Simulation summary

ScAlO3 (P6_3/mmc) by r2SCAN => high-frequency dielectric constant 3.76, minimum optical phonon frequency at q = 0 138 1/cm, maximum phonon frequency ω_max at Γ (with NAC) 810 1/cm
half-Heusler TiPdSn (F-43m) by r²SCAN+rVV10 => enthalpy of formation -0.6 eV per atom
La2WO6 (P2/c) by r2SCAN => average volume per atom 14 Å^3/atom; vs expt.: La2WO6 (Pmn21): volume 15.04 Å³/atom (298 K, diffraction)
ThOs(CN)6 (P312) by r²SCAN+rVV10 => enthalpy of formation -0.2 eV per atom
Ti3WC4 (R-3m) by r2SCAN => ρ_calc 7.67 g/cm3, cohesive energy of the solid 7.31 eV per atom, density of states at the Fermi energy 0.23 per eV per atom
InBi (P4/nmm) by r2SCAN => net magnetic moment μ 0.0 μB per atom
BaIrP (P2_13) by r²SCAN+rVV10 => net magnetic moment μ 0.0 μB per atom
wulfenite (PbMoO4) (I4_1/a) by r2SCAN => dimensionless Fröhlich parameter α (electrons) 4.32, electron Fröhlich polaron binding energy E_pol 167.5 meV, Fröhlich coupling constant for holes 4.40, large hole polaron binding energy 171.9 meV, optical dielectric constant entering the Fröhlich polaron model 4.91, static dielectric constant used in the polaron calculation 28.4
Ir5Zn2SiB2 (P4/mbm) by PBEsol, quasi-harmonic to first order => αL (directional mean, 300 K, PBEsol) 8.3 ×10⁻⁶ K⁻¹, linear thermal expansivity α averaged from 300 K to 1000 K using the PBEsol functional 9.0 ×10⁻⁶ K⁻¹, average Grüneisen parameter at 300 K (PBEsol) 2.30, PBEsol temperature derivative of pressure at constant volume at 300 K 6.80 MPa/K
Ca2Pd2Cd (Immm) by r2SCAN => average volume per atom 23 Å^3/atom
SbB5As4O20 (I-4) by r²SCAN+rVV10 => average volume per atom 12 Å^3/atom
Tl2I3Br (P4/nmm) by r²SCAN+rVV10 => minimum optical phonon frequency at q = 0 4 1/cm, maximum phonon frequency ω_max at Γ (with NAC) 171 1/cm
Ba2ZnTeO6 (Fm-3m), temperature: 300 by Boltzmann equation in r²SCAN => r²SCAN-calculated mean κph at 300 K 4.41 W/mK, lowest principal lattice thermal conductivity at 300 K from the phonon Boltzmann equation with r2SCAN force constants 4.41 W/mK, max/min LTC anisotropy at 300 K (DFT-r2SCAN + BTE) 1.00, coherence fraction κC/(κP + κC) at 300 K from r2SCAN BTE calculations 6 %
Ta3B4 (Immm) by r2SCAN => average volume per atom 10 Å^3/atom; vs expt.: volume 10.30 Å³/atom (diffraction)
LiZr2N3 (C2/m), gap: HSE06, wavelength: 589, thickness: 500 by HSE06 (with PBE's spin-orbit coupling added) => computed lowest direct gap minus fundamental gap (SOC included) 0.27 eV
K2CuGaP2 (Pnma) by r²SCAN+rVV10 => enthalpy of formation -0.5 eV per atom
Li3NbO4 (Pmn21) by r²SCAN+rVV10 => enthalpy of formation -2.6 eV per atom
LaAcO2Te (Cmmm) by r2SCAN => ρ_calc 7.38 g/cm3, decomposition energy ΔEd (compound minus competing phases) 4 meV per atom, cohesive energy of the solid 6.37 eV per atom
BaZn13 (Fm-3c) by r2SCAN => computed E_gap 0.0 eV
CsMnBr3 (P6_3/mmc) by r²SCAN+U+rVV10 => enthalpy of formation -1.6 eV per atom
AgHg4Te4I (Cm) by HSE06+D3 => net magnetic moment μ 0.0 μB per atom
Bi2Te3 (C2/m) by r²SCAN+D4 => stabilisation energy of the polar phase relative to the non-polar reference 0.0 meV per atom, ferroelectric switching barrier 0.0 meV per atom
ThTc2Si2 (I4/mmm) by r2SCAN => average volume per atom 18 Å^3/atom
beta-Ge3N4 by r²SCAN, averaged at 300 K => average effective mass of holes 3.09 mₑ
Mg2PdIn (P4/mmm) by r²SCAN+rVV10 => ρ_calc 6.12 g/cm3, decomposition energy ΔEd (compound minus competing phases) 57 meV per atom, cohesive energy of the solid 3.07 eV per atom, density of states at the Fermi energy 0.30 per eV per atom
Ba2MgP2 (Ibam) by r²SCAN+rVV10 => enthalpy of formation -1.2 eV per atom
Ca2SnGe2 (P4/mbm) by linear response in PBEsol => electron-phonon mass enhancement parameter λ 0.49
SrTl2Al2 (I4/mmm) by r²SCAN+rVV10 => enthalpy of formation -0.1 eV per atom
Pb2Re(CN)5 (Imm2) by HSE06 => computed E_gap 1.6 eV
TlOCl (R-3m) by r²SCAN+rVV10 => ρ_calc 7.53 g/cm3, decomposition energy ΔEd (compound minus competing phases) -2 meV per atom, cohesive energy of the solid 3.06 eV per atom
MgSiO3 (R3c) by HSE06 => computed E_gap 7.5 eV; vs expt.: MgSiO3 (enstatite, Pbca): band gap 8.8 eV (300 K, normal-incidence specular reflectance)
NaInSe2 (Fdd2) by r²SCAN+rVV10 => B0 21 GPa